Compound & Space group & Case & experimental value & Method & Remark & Result \\
\hline
AlB5N4As2 & P3m1 & on the lattice of AlB5N4P2 & - & r2SCAN+rVV10 & - & mean distance to the closest neighbouring atom 1.761 angstrom; average distance from the As site to its 3 nearest neighbors 2.015 angstrom \\
LaRhGe3 & I4mm & +3% biaxial strain in the (110) plane & - & optB88-vdW & - & volume 22 A^3/atom \\
trigonal HgPbSe2 & P3m1 & - & - & PET-OMat-S (machine-learned potential) & without LO-TO splitting & highest Γ-point phonon frequency 153 cm⁻¹ \\
monoclinic In5BN6 & Cm & - & - & GFN1-xTB (tight binding) & without LO-TO splitting & highest Γ-point phonon frequency 925 cm⁻¹ \\
tetragonal Ba8As4OH2 & I4/mmm & - & - & hybrid DFT (HSE06) & - & calculated minimum direct energy gap 1.201 eV \\
rhombohedral AgAl & R-3m & (0001) biaxial strain, ε = +2.4% & - & DFT (LDA) & - & electronic density of states near the Fermi level (within about 0.2 eV) 0.344 states/eV per atom; Fermi velocity averaged over the Fermi surface 10.40 10⁵ m/s; E_strain 10.29 meV/atom; avg. in-plane stress (+ = tension) 4.240 GPa \\
trigonal Mo3Re7 & P3m1 & P = 7.5 GPa & - & DFT (PBEsol) & - & electronic density of states near the Fermi level (within about 0.2 eV) 0.967 states/eV per atom \\
trigonal ordered Cd0.5Hg0.5Te & P3m1 & - & - & PET-OMAD-S (machine-learned potential) & - & C44 9.90 GPa; νH 0.366; vL (polycrystal) 2.832 km/s; transverse sound velocity vt of the polycrystalline aggregate 1.301 km/s; ΘD (elastic) 134.2 K \\
tetragonal hafnium germanate & I-4m2 & - & - & DFT (LDA) & - & ΘD (elastic) 427.4 K \\
diamond (carbon) & - & (001) biaxial strain, ε = +3.6% & unstrained C (Fd-3m): volume = 5.67 Å³/atom (323 K, diffraction) & LCBOP (force field) & - & volume 6 A^3/atom \\
tetragonal Sr2TiPbO6 & P4/mmm & - & - & DFT (PBE) & - & bulk modulus K 126 GPa \\
cubic Ag3Sb & Pm-3m & - & Ag3Sb (Pmm2): volume = 18.69 Å³/atom (diffraction) & DFT (LDA) & - & volume 18 A^3/atom \\